| compound | space group | case | measured | method | remark | result |
|---|---|---|---|---|---|---|
| Ba11PbBi8Te4O36 | P1, #1 | - | - | DFT-r2SCAN | - | formation energy -2.0 eV per atom |
| Mo2AlC MAX phase | - | - | - | DFT-HSE06 | - | calculated band gap Eg 0.0 eV |
| rocksaline MgMoN2 | - | - | volume 9.68 Å³/atom (298 K, diffraction) | DFT-r2SCAN | - | volume 10 Å³/atom |
| CaBePF | R-3m, #166 | carriers: holes | - | DFT-HSE06 | or more | largest eigenvalue of the HSE06 hole effective mass tensor 50 mₑ |
| CdZnGaAsS2 | P3m1, #156 | - | - | DFT-r2SCAN | - | volume 23 Å³/atom |
| Sr2Th3Si3C | P63/mcm | (11-22) surface | - | DFT-r2SCAN | - | surface energy 1.0 J m⁻² |
| GdHf3Ti8O23Cl | P1, #1 | - | - | DFT-r2SCAN | - | formation energy -3.4 eV per atom |
| LiCaCuSi | Pmmn | (012) surface | - | DFT-r2SCAN | perhaps lowered by a distortion | surface energy 0.7 J m⁻² |
| (116)-oriented DyRh2B2 surface | I4/mmm, #139 | - | - | DFT-r2SCAN | - | work function φ 3.8 eV |
| TiO2 | I4/mmm, #139 | - | - | r2SCAN+U | - | magnetization M 0.0 μB per atom |
| Al2BiSb | R3m, #160 | - | - | r2SCAN+rVV10 | - | formation energy -0.1 eV per atom |
| La23GdO31Cl8F | Cm, #8 | - | - | DFT-r2SCAN | - | formation energy -3.6 eV per atom |